Simulation summary

CaMgSeS in Amm2 was studied in r2SCAN meta-GGA, where its volume per atom equals 23.9 A^3/atom.
Within HSE06 hybrid DFT, In3Ga3Sb2As2P2 in Cm is found to have a ΔEf of -0.30 eV atom⁻¹.
lime (CaO) (-1% biaxial strain in the (110) plane) was studied in BLYP+D3, where its volume per atom equals 13.6 A^3/atom. Experimentally, unstrained CaO (Fm-3m) has a volume of 13.92 Å³/atom (298 K, diffraction).
HgZn3S2Te2 in R3m was studied in PET-OMAD-S+D3(BJ) (machine-learned potential) (remark: without LO-TO splitting), where its highest-frequency Γ mode without LO–TO splitting equals 337 cm-1.
Ba2GeSe4 in Ama2 (-1.6% biaxial strain in the (001) plane) was studied in PET-OMAD-S (machine-learned potential), where its volume per atom equals 30.8 A^3/atom. Measurements on unstrained Ba2GeSe4 (P21/m) find a volume of 30.72 Å³/atom (diffraction).
Within r2SCAN meta-GGA, Al2Co6ZrY3 in R3m is found to have a density of electronic states g(E) within roughly 0.4 eV on either side of the Fermi level of 0.952 states/eV per atom, a maximum zone-centre vibrational frequency of the computational cell of 383.6 cm-1 and a ΔH_mix relative to Zr2Co3Al (R-3m) and Y2Co3Al (R-3m) of 14.06 meV atom⁻¹.
LiZnP in F-43m (-3% biaxial strain in the (111) plane) was studied in r2SCAN meta-GGA, where its volume per atom equals 14.7 A^3/atom. In experiments on unstrained LiZnP (F-43m), the volume is 16.08 Å³/atom (diffraction).
Within r²SCAN+rVV10, CdLaMg4 in P4/mmm (remark: doubtful) is found to have a density of electronic states g(E) within roughly 0.2 eV on either side of the Fermi level of 0.414 states/eV per atom.